{"formula": "Cu₅In", "sg": "R32", "xc": "DFT (PBEsol)", "atomic volume [Å3/atom]": 12.9}
{"formula": "LaLuCu₂O₂Te₂", "sg": "P4mm", "xc": "DFT (PBEsol)", "atomic volume [Å3/atom]": 18.5}
{"formula": "CuAu-ordered CuInS2", "sg": "P-4m2", "expt.": "CuInS2 (I-42d): volume 21.20 Å³/atom (diffraction)", "xc": "PET-OMat-S (machine-learned potential)", "atomic volume [Å3/atom]": 21.7}
{"formula": "CuHg₂AlTe₄", "sg": "I-4", "xc": "DFT (PBEsol)", "atomic volume [Å3/atom]": 30.4}
{"formula": "IrSn2", "sg": "Fm-3m", "expt.": "volume 21.22 Å³/atom (diffraction)", "xc": "HSE06 hybrid DFT", "atomic volume [Å3/atom]": 21.2}
{"formula": "LaCu₂Zn₂B", "sg": "P4/mmm", "xc": "LAK", "atomic volume [Å3/atom]": 16.7}
{"formula": "NbZn₂Ga", "sg": "P4/mmm", "case": "-2.25% uniaxial deformation along [100]", "xc": "HSE06 hybrid DFT", "atomic volume [Å3/atom]": 15.0}
{"formula": "Hf3TiN4", "sg": "Cmmm", "xc": "r2SCAN+rVV10", "atomic volume [Å3/atom]": 11.0}
{"formula": "La3ZrO", "sg": "Pm-3m", "xc": "r2SCAN meta-GGA", "atomic volume [Å3/atom]": 26.4}
{"formula": "La6As2PSb3", "sg": "C2/m", "xc": "DFT (PBEsol)", "atomic volume [Å3/atom]": 30.6}
{"formula": "WMo2Cr", "sg": "F-43m", "case": "-1.5% biaxial strain in the (001) plane", "xc": "BEEF-vdW", "atomic volume [Å3/atom]": 14.6}
{"formula": "HfAuZn", "sg": "P-6m2", "xc": "DFT (PBEsol)", "atomic volume [Å3/atom]": 17.0}